PBEsol with its own U and V run on Ruddlesden-Popper strontium orthotitanate, based on the r2SCAN crystal structure finished: theoretical bandgap = 3.38 eV [experiment: band gap 3.33 eV (Ruddlesden-Popper n=1 layered perovskite, tetragonal, powder, UV-Vis diffuse reflectance)]
G₀W₀@HSE06 with spin-orbit coupling run on pyrophanite (manganese titanate), geometry: r2SCAN+U finished: theoretical bandgap = 4.18 eV
r²SCAN+D4 run on BiTeCl (space group P63mc) finished: theoretical bandgap = 1.55 eV [experiment: band gap 0.7 eV (polar hexagonal layered, optical spectroscopy)]
r²SCANh run on KInS2 (space group C2/c), on the r2SCAN+rVV10 structure finished: theoretical bandgap = 3.31 eV